ErCl3 (Pnnm); r2SCAN+rVV10; cell volume per atom: 27.3 Å³/atom
AgInAlOF5 (Imma); r2SCAN+rVV10; cell volume per atom: 14.6 Å³/atom
tetragonal yttrium oxychloride; r²SCAN; cell volume per atom: 16.9 Å³/atom; vs experiment: volume = 16.75 Å³/atom (diffraction)
ordered ZnGa0.25Al1.75 (P3m1); r²SCAN; cell volume per atom: 15.6 Å³/atom
CsNbO3 (P-421c); r²SCAN; cell volume per atom: 22.0 Å³/atom; vs experiment: CsNbO3 (P21/c): volume = 18.67 Å³/atom (diffraction)
neodymium zirconate (Fd-3m); r²SCAN; cell volume per atom: 14.0 Å³/atom; vs experiment: volume = 13.86 Å³/atom (diffraction)
MgSc2S3 (Immm); r2SCAN+rVV10; cell volume per atom: 17.5 Å³/atom
NiPtO4 (P2/m), spin-paired calculation; r2SCAN+U; cell volume per atom: 9.7 Å³/atom
magnesium telluride (Fm-3m); r2SCAN+rVV10; cell volume per atom: 26.1 Å³/atom; vs experiment: MgTe (P63mc): volume = 32.42 Å³/atom (diffraction)
WRuB4 (P-6m2); r²SCAN; cell volume per atom: 9.2 Å³/atom
vanadium monoxide (Pbcm); r²SCAN; cell volume per atom: 9.7 Å³/atom; vs experiment: VO (Fm-3m): volume = 8.74 Å³/atom (diffraction)
LaNb3S6 (P6322); r2SCAN+rVV10; cell volume per atom: 21.3 Å³/atom
K3Mo2O7Br (P63/mmc); r2SCAN+rVV10; cell volume per atom: 19.5 Å³/atom
NaMgPdAgSb2 (R3m); r2SCAN+rVV10; cell volume per atom: 22.2 Å³/atom
MgCu4As2 (P42/mnm); PBEsol; cell volume per atom: 14.6 Å³/atom
wakefieldite (yttrium orthovanadate); r²SCAN; cell volume per atom: 13.3 Å³/atom; vs experiment: volume = 13.28 Å³/atom (diffraction)